Simulation summary

We ran PET-OMAD-S (machine-learned potential) on hexagonal potassium antimonide and found that its volume is 42 Å³/atom. As measured, it has a volume of 42.02 Å³/atom (diffraction).

We ran GGA-PBE on Sr$_{2}$HfSnS$_{6}$ (C2/m, no. 12) (at a pressure of 1.5 GPa) (remark: doubtful: the gap is so narrow that the bands may be crossed or inverted) and found that its theoretical smallest direct gap is 0.095 eV.

When NbTaRuCo$_{5}$ (Pmm2, no. 25) is calculated with DFT-LDA, the volume is 12 Å³/atom.

When WMo$_{3}$S$_{4}$Se$_{4}$ (Pm, no. 6) ((001) in-plane biaxial strain of -1%) is calculated with GFN1-xTB (tight binding) (remark: doubtful: it relaxed to a cell whose proportions differ from the given one's by over 8%), the volume is 18 Å³/atom.

We ran GGA-PBEsol on Hf$_{2}$ZrGeO$_{8}$ (Pmm2, no. 25) and found that its density is 8.354 g/cm³, its mean distance to the nearest neighbour is 2.004 Å, its lattice constant a is 3.499 Å, its lattice constant b is 3.514 Å, its lattice constant c is 10.49 Å and its mean distance from the Ge site to its 4 nearest neighbours is 1.963 Å.

When strontium magnesium niobate (P-3m1, no. 164) (-0.5% axial strain in the [11-20] direction) is calculated with GGA-PBE, the mean transverse strain is 0.125 %.

We ran SCAN on Tl$_{2}$Ga$_{2}$SeTe$_{3}$ (Pma2, no. 28) (remark: doubtful: it includes the strain energy of another functional's geometry) and found that its formation energy is -0.4 eV/atom.

When Ga7CCl12 (R-3) (at 4 GPa) is calculated with SevenNet-0 (machine-learned potential), the volume is 21 Å³/atom.

We ran GGA-PBEsol on monoclinic HfO2 (P21/c) (+1% biaxial strain in the (001) plane) and found that its hole mass (harmonic mean over directions) is 2.250 m_e.

When ordered MnSe$_{0.5}$Te$_{0.5}$ (P3m1, no. 156) is calculated with MACE-MPA-0 (machine-learned potential) (remark: not the ground state; without LO-TO splitting), the highest zone-center phonon is 199 cm-1.

We ran GGA-PBE on SbNbP2Cl2 (P-6m2) (with the lattice vectors of SbVP2Cl2) and found that its density of states within about 0.2 eV of the Fermi level is 0.615 states/eV per atom.

We ran GGA-PBE on ordered Sn$_{0.25}$Ge$_{0.5}$Si$_{0.25}$ (Cm, no. 8) (+3% axial strain in the [100] direction) and found that its longest distance from Si to its first shell of neighbours is 2.652 Å and its mean transverse strain is -0.481 %.

When M'-lutetium tantalate (P2/c, no. 13) is calculated with GGA-PBEsol, the hole mass (harmonic mean over directions) is 1.901 m_e.

When a 2D slab of InSbSeTe$_{2}$ is calculated with HSE03 (remark: doubtful), the ionization potential is 5.2 eV.

We ran GGA-PBEsol on a 2D slab of molybdenum disulfide (lattice parameters set to MoSe$_{2}$ values) and found that its theoretical smallest direct gap is 1.388 eV.

We ran r2SCAN meta-GGA on zirconium nitride (P6$_{3}$/mmc, no. 194) ((0001) in-plane biaxial strain of +3%, no out-of-plane cell relaxation) and found that its density of states within about 0.2 eV of the Fermi level is 0.258 states/eV per atom, its energy relative to the unstrained cell is 40.88 meV/atom and its mean in-plane stress, positive in tension is 17.33 GPa.

When Ta2O5 (Pmmn) (at 3 GPa) is calculated with HSE06@PBE, the theoretical band gap is 4.0 eV. Experiment gives Ta2O5 (phase not stated) at ambient pressure a band gap of 4.1 eV (approximate value).

When ZrSi4Ge5 (I-4m2) is calculated with SevenNet-0 (machine-learned potential), the volume is 23 Å³/atom.

We ran GGA-PBEsol on ordered WGe$_{0.5}$Si$_{1.5}$ (Pm, no. 6) (+1.5% axial strain in the [001] direction) and found that its density of states within about 0.4 eV of the Fermi level is 0.163 states/eV per atom, its energy relative to the unstrained cell is 4.138 meV/atom and its uniaxial stress, positive in tension is 6.352 GPa.

We ran GGA-PBEsol on Ba$_{3}$HfSn$_{2}$O$_{9}$ (P4/mmm, no. 123) (+0.5% axial strain in the [110] direction) and found that its volume is 14 Å³/atom.

We ran TPSS on Au$_{3}$CuSn$_{4}$ (C2/m, no. 12) and found that its theoretical band gap is 0.0 eV.

We ran GGA-PBE on goethite (HFeO$_{2}$) (Pnma, no. 62) ((001) in-plane biaxial strain of +0.75%) (remark: not the ground state) and found that its volume is 9 Å³/atom. When unstrained HFeO2 (Pnma) is measured, the volume is 8.55 Å³/atom (298 K, diffraction).

We ran r2SCAN+rVV10 on Al4Se3S (Cm) and found that its hole mass (harmonic mean over directions) is 0.543 m_e.

When Sr$_{2}$TiRuO$_{6}$ (I4/m, no. 87) is calculated with AM05, the theoretical band gap is 0.0 eV.